DFT results

Formula  Symmetry  System  Functional  Remark  Result  expt.
tetragonal Pb2RbCsBr6  P4/mmm, #123  -  SevenNet-0 (machine-learned potential)  without LO-TO splitting  highest optical phonon frequency at Γ 154 cm^-1  -
rhombohedral WTiN2  R-3m, #166  at 3 GPa  LDA  -  mean density of states in a window of roughly ±0.2 eV centred on EF 0.518 states/eV per atom; Fermi velocity averaged over the Fermi surface 6.102 10⁵ m/s  -
Pb2LaNbO6  C2/m  -  MACE-MPA-0 (machine-learned potential)  -  cell volume per atom 15.9 A^3/atom  -
L12 Ir3Hf  -  -  PBE  -  mean density of states in a window of roughly ±0.2 eV centred on EF 0.722 states/eV per atom; Fermi velocity averaged over the Fermi surface 4.798 10⁵ m/s  -
tetragonal Ni3Co3Ru2  P-4m2, #115  -  PBEsol  -  mean density of states in a window of roughly ±0.2 eV centred on EF 1.585 states/eV per atom; spin polarisation in the vicinity of the Fermi level -6.49 %  -
wurtzite gallium mononitride  -  -0.75% biaxial strain in the (0001) plane  PBEsol  -  length of lattice vector a 3.158 Å; c 5.202 Å; mass per unit volume 6.191 g/cc; average nearest-neighbour interatomic distance 1.936 Å; shortest Ga–neighbor distance in the first coordination shell 1.936 Å; longest Ga–neighbour distance in the first coordination sphere 1.949 Å  unstrained GaN (P63mc): density 6.095 g/cm³; unstrained GaN (wurtzite, P63mc): a = 3.188, c = 5.183 Å
Ge4As2BrI  Cm  -  PET-MAD-S 1.6 (machine-learned potential)  without LO-TO splitting  highest optical phonon frequency at Γ 188 cm^-1  -
H2NiO2  P-3m1  at 1 GPa  rev-vdW-DF2  -  maximum local spin moment 1.586 Bohr magnetons  H2NiO2 (beta, brucite type, P-3m1) at ambient pressure: ordered moment 2 μB (powder, for Ni, neutron diffraction)
rhombohedral NbTi6N7  R-3m, #166  -0.75% uniaxial strain along [0001]  PET-MAD-S 1.6 (machine-learned potential)  -  E(ε) − E(0) 0.431 meV per atom; applied uniaxial stress (σ > 0 for tension) -1.981 GPa  -
CaB6  Pm-3m  on the lattice of LaB6  PET-OMAD-S (machine-learned potential)  -  G_Hill 65.04 GPa; Hill-averaged Young's modulus 166.0 GPa; elastic stiffness c11 358.2 GPa; elastic stiffness c12 6.01 GPa; elastic stiffness c44 28.33 GPa; Poisson's ratio νH in the Hill approximation 0.276  unstrained CaB6 (Pm-3m): Young's modulus 451 GPa (298 K)
Pb3SiO8  Cmmm  -  MACE-MPA-0 (machine-learned potential)  -  enthalpy of formation -1.35 eV per atom  -
cristobalite-like germanium(IV) selenide  I-42d, #122  -2.4% uniaxial strain along [100], other dimensions held  r²SCAN  doubtful: it includes the strain energy of another functional's geometry  E(ε) − E(0) 6.421 meV per atom  -
α-CsCl  Pm-3m  at 0.5 GPa  LDA  without LO-TO splitting  highest optical phonon frequency at Γ 118 cm^-1  CsCl (Pm-3m): highest zone-centre phonon 101 cm⁻¹ (film, far-infrared transmission)
tetragonal Fe2Li2CS  P4mm, #99  -  PBEsol  -  cell volume per atom 11.0 A^3/atom  -
rhombohedral Al2Ga3As5  R3m, #160  -  MACE-MPA-0+D3(BJ) (machine-learned potential)  -  cell volume per atom 22.8 A^3/atom  -
β-cobalt metal  -  -1.5% uniaxial strain along [110], other dimensions held  optB88-vdW  -  magnetic moment 1.59 μ_B/atom  unstrained Co (close-packed cubic, Fm-3m): saturation moment per atom 1.7 μB
monoclinic TiCrCN  Cm, #8  +3% biaxial strain in the (001) plane  PBEsol  -  magnetic moment 0.00 μ_B/atom  -
cubic aluminium antimonide (AlSb)  F-43m, #216  +1% uniaxial strain along [111]  PBEsol  -  length of lattice vector a 6.180 Å; mass per unit volume 4.186 g/cc; average nearest-neighbour interatomic distance 2.673 Å; shortest Sb–neighbor distance in the first coordination shell 2.673 Å; longest Sb–neighbour distance in the first coordination sphere 2.685 Å; mean transverse normal strain -0.217 %  unstrained AlSb (cubic, F-43m): density 4.26 g/cm³ (298 K); unstrained AlSb (zincblende, F-43m): a = 6.136 Å (298 K)
rhombohedral Sn4C3Ge  R3m, #160  -  rev-vdW-DF2  -  mass per unit volume 6.370 g/cc; average nearest-neighbour interatomic distance 2.258 Å; length of lattice vector a 3.711 Å; c 38.26 Å; average first-shell bond length around the Sn site 2.240 Å  -
trigonal ZnCo3Si5  P3m1, #156  +2.4% biaxial strain in the (0001) plane  PBE  -  average in-plane normal stress (+ tensile, − compressive) 5.202 GPa  -
LaPbAlNbO6  F-43m  at 10 GPa  r²SCAN  -  mean density of states in a window of roughly ±0.2 eV centred on EF 0.502 states/eV per atom  -
orthorhombic TaZrSi4  F222, #22  -  PBEsol  -  length of lattice vector a 4.925 Å; unit cell dimension b 8.433 Å; c 8.771 Å; mass per unit volume 7.011 g/cc; average nearest-neighbour interatomic distance 2.590 Å; shortest Zr–neighbor distance in the first coordination shell 2.636 Å  -
monoclinic AlNb4N5  C2/m, #12  -  r²SCAN  doubtful: it includes the strain energy of another functional's geometry  enthalpy of formation -1.16 eV per atom  -
monoclinic GaIn3N4  Pm, #6  -  HSE06  -  calculated minimum vertical band gap 0.876 eV  -